Computed values

Formula	Space group	Case	Method	Remark	Result	observed
wurtzite BeO	P63mc, hexagonal	(10-10) biaxial strain, ε∥ = +2.4%, ε⊥ = 0	DFT (PBEsol)	-	mean distance to the nearest neighbour 1.660 Å; shortest distance from Be to its first shell of neighbours 1.660 Å; longest distance from Be to its first shell of neighbours 1.690 Å	-
K2NaScF6	P4/mmm	-0.8% biaxial strain in the (110) plane	DFT-LDA	doubtful	hole mass (harmonic mean over directions) 8.890 m_e	-
orthorhombic La2Ti2O7	Cmc21, orthorhombic	+2% equibiaxial strain in (001)	DFT (PBEsol)	-	electron effective mass 1.24 electron masses	-
Sc2GeHfO7	Cm, monoclinic	-	AM05	-	electron effective mass 1.56 electron masses	-
cubic BaTiO3	Pm-3m, cubic	ε_[110] = +1%, uniaxial	r2SCAN meta-GGA	without LO-TO splitting	highest zone-center phonon 472 cm⁻¹	unstrained BaTiO3 (tetragonal perovskite, P4mm): highest zone-centre phonon = 520 cm⁻¹ (powder, 300 K, Raman spectroscopy)
GeTi3O8	R3m, rhombohedral	+2.4% equibiaxial strain in (0001)	DFT-LDA	doubtful	hole mass (harmonic mean over directions) 1.552 m_e	-
Li2InFeO4	I-4m2	-	DFT-LDA	-	density of states within about 0.2 eV of the Fermi level 0.561 states/eV per atom; spin polarisation near the Fermi level -74.80 %; largest spin moment on one atom 2.394 μB	-
Ag2CO3	C2/m, monoclinic	at a pressure of 5 GPa	DFT (PBE)	-	volume 12.3 Å³ per atom	Ag2CO3 (P21/m) at ambient pressure: volume = 12.57 Å³/atom (diffraction)
PtRuCuAl	Pmmm, orthorhombic	at a pressure of 9 GPa	DFT (PBEsol)	-	density of states within about 0.2 eV of the Fermi level 0.741 states/eV per atom	-
Y2C2IBr	-	sheet	r2SCAN meta-GGA	doubtful	work function 4.55 eV	-
HfNbN2	P-6m2, hexagonal	same cell size and shape as HfZrN2	DFT (PBEsol)	-	density of states within about 0.2 eV of the Fermi level 0.471 states/eV per atom	-
MgSnN2	P3m1	-	PET-OMat-S (machine-learned potential)	without LO-TO splitting	highest zone-center phonon 629 cm⁻¹	-